First-principles data

Mn2HgCd (space group Fm-3m) by PET-OMat-S (machine-learned potential) → volume 18 Å³ per atom
chalcopyrite SnBeP₂ by GGA-PBEsol → volume 20 Å³ per atom
NbSrO₃ (space group Cmcm, #63) by GGA-PBEsol → volume 13 Å³ per atom; vs measured: NbSrO3 (Pnma): volume 13.07 Å³/atom (diffraction)
H₄NF (space group P6₃mc, #186), -1% (0001) biaxial strain by r²SCAN → volume 10 Å³ per atom; vs measured: unstrained H4NF (P63mc): volume 10.17 Å³/atom (diffraction)
SnLi₂Br₄Cl₂ (space group I4/mmm, #139) by GGA-PBEsol → volume 28 Å³ per atom
FeMgTe₂ (space group P4̄m2, #115) by MACE-MPA-0 (machine-learned potential) (remark: not the ground state) → volume 31 Å³ per atom
BiTe (space group Fm-3m) by SevenNet-l3i5 (machine-learned potential) → volume 34 Å³ per atom; vs measured: volume 33.85 Å³/atom (diffraction)
GaAl (space group C2/m) by GGA-PBEsol → volume 17 Å³ per atom
In5Al3N8 (space group C2/m), C2/m order with 50% unlike pairs by PET-OMat-S (machine-learned potential) → volume 11 Å³ per atom
CdZnSe2 (space group P3m1) by GGA-PBE → volume 27 Å³ per atom
Ti₃ZrO₈ (space group Cm, #8), +1.5% (010) biaxial strain by rigid-ion Morse (force field) → volume 12 Å³ per atom
Zn₂AuIrGe₂ (space group R3m, #160) by GGA-PBE → volume 19 Å³ per atom
BiAg₄ (space group Ccce, #68), under an applied pressure of 0.5 GPa by GGA-PBE → volume 22 Å³ per atom
TaNS (space group P2₁/c, #14) by r²SCAN → volume 14 Å³ per atom
Sn₄Au (space group Ccce, #68), +1.2% uniaxial strain parallel to [001] by PET-OMAD-S (machine-learned potential) → volume 25 Å³ per atom; vs measured: unstrained Sn4Au (Aea2): volume 24.84 Å³/atom (diffraction)
Ga₃InSb₃As (space group P3m1, #156) by r²SCAN+rVV10 → volume 29 Å³ per atom